Ga2 Ge2 Te5 (No. 164) / rev-vdW-DF2 / crystal density: 6.269 g cm⁻³ / average nearest-neighbour interatomic distance: 2.841 Å / unit-cell parameter a: 4.122 Å / unit-cell parameter c: 16.61 Å / average distance from the Ga site to its 6 nearest neighbors: 2.919 Å
bcc In / PBE / crystal density: 6.888 g cm⁻³ / average nearest-neighbour interatomic distance: 3.301 Å / unit-cell parameter a: 3.811 Å / average distance from the In site to its 8 nearest neighbors: 3.301 Å [experiment: In (face-centred tetragonal, I4/mmm): density 7.3 g/cm³ (293 K)]
La1 Nb1 O8 Si2 (No. 119) / r2SCAN / crystal density: 4.854 g cm⁻³ / average nearest-neighbour interatomic distance: 1.740 Å / unit-cell parameter a: 6.889 Å / unit-cell parameter c: 5.997 Å / average distance from the La site to its 8 nearest neighbors: 2.394 Å
B1 SrO / PBE / crystal density: 4.880 g cm⁻³ / average nearest-neighbour interatomic distance: 2.603 Å / unit-cell parameter a: 5.205 Å / average distance from the Sr site to its 6 nearest neighbors: 2.603 Å [experiment: density 4.99 g/cm³ (rock salt, 300 K, X-ray density), a = 5.14 Å]
B1 O3 Sc1 (No. 59) / PBE / crystal density: 3.205 g cm⁻³ / average nearest-neighbour interatomic distance: 1.484 Å / unit-cell parameter a: 3.424 Å / lattice parameter b: 5.143 Å / unit-cell parameter c: 6.106 Å / average distance from the Sc site to its 12 nearest neighbors: 2.594 Å [experiment: B1 O3 Sc1 (calcite, R-3c): density 3.47 g/cm³ (X-ray)]
Ba1 O6 Sr1 Zr2 (No. 65) / r2SCAN / crystal density: 5.776 g cm⁻³ / average nearest-neighbour interatomic distance: 2.227 Å / unit-cell parameter a: 8.279 Å / lattice parameter b: 8.332 Å / unit-cell parameter c: 4.196 Å / minimum distance from Zr to any other atom: 2.087 Å
Fe2 Ni2 Pd3 Rh1 (No. 47) / LDA / crystal density: 10.87 g cm⁻³ / average nearest-neighbour interatomic distance: 2.568 Å / unit-cell parameter a: 3.572 Å / lattice parameter b: 3.750 Å / unit-cell parameter c: 7.428 Å / average distance from the Rh site to its 12 nearest neighbors: 2.592 Å
B3Al3As3Bi2Sb (Cm) / PBE / crystal density: 5.505 g cm⁻³ / average nearest-neighbour interatomic distance: 2.262 Å / unit-cell parameter a: 6.828 Å / lattice parameter b: 11.83 Å / unit-cell parameter c: 6.941 Å / conventional-cell β: 109.1 °
B6 Ba1 (No. 221) / PBEsol / crystal density: 4.382 g cm⁻³ / average nearest-neighbour interatomic distance: 1.938 Å / unit-cell parameter a: 4.247 Å / average distance from the Ba site to its 24 nearest neighbors: 3.127 Å [experiment: density 4.36 g/cm³ (cubic, 289 K), a = 4.27 Å (cP7)]
Sr2CuWO6 (Fm-3m) / PBEsol / crystal density: 7.003 g cm⁻³ / average nearest-neighbour interatomic distance: 2.103 Å / unit-cell parameter a: 7.894 Å / average distance from the Cu site to its 6 nearest neighbors: 2.031 Å
AlN (Fm-3m) / PBE / crystal density: 4.022 g cm⁻³ / average nearest-neighbour interatomic distance: 2.038 Å / unit-cell parameter a: 4.076 Å / average distance from the Al site to its 6 nearest neighbors: 2.038 Å [experiment: a = 4.05 Å (rock-salt); AlN (hexagonal, P63mc): density 3.26 g/cm³ (theoretical)]
P (No. 64) / PBE+D3(BJ) / crystal density: 2.919 g cm⁻³ / average nearest-neighbour interatomic distance: 2.227 Å / unit-cell parameter a: 3.322 Å / lattice parameter b: 10.18 Å / unit-cell parameter c: 4.168 Å / average distance from the P site to its 3 nearest neighbors: 2.235 Å [experiment: density 2.69 g/cm³ (black, orthorhombic, 295 K), a = 3.313, b = 4.374, c = 10.47 Å (orthorhombic black phosphorus, on the paper's own axes)]
Mo2 N3 Ta1 (No. 187) / LDA / crystal density: 11.56 g cm⁻³ / average nearest-neighbour interatomic distance: 2.162 Å / unit-cell parameter a: 2.859 Å / unit-cell parameter c: 8.418 Å / average distance from the Mo site to its 6 nearest neighbors: 2.163 Å
CuO (Cmce) / rVV10 / crystal density: 6.132 g cm⁻³ / average nearest-neighbour interatomic distance: 1.989 Å / unit-cell parameter a: 3.936 Å / lattice parameter b: 5.492 Å / unit-cell parameter c: 7.972 Å / average distance from the Cu site to its 4 nearest neighbors: 1.997 Å [experiment: CuO (monoclinic, C2/c): density 6.45 g/cm³ (293 K)]
Cu1 Mg1 O2 (No. 99) / rev-vdW-DF2 / crystal density: 4.909 g cm⁻³ / average nearest-neighbour interatomic distance: 1.990 Å / unit-cell parameter a: 3.764 Å / unit-cell parameter c: 2.862 Å / average distance from the Cu site to its 4 nearest neighbors: 1.882 Å
Ca1 O3 Zn2 (No. 5) / PBEsol / crystal density: 4.541 g cm⁻³ / average nearest-neighbour interatomic distance: 2.011 Å / unit-cell parameter a: 10.53 Å / lattice parameter b: 4.822 Å / unit-cell parameter c: 6.651 Å / conventional-cell β: 108.6 °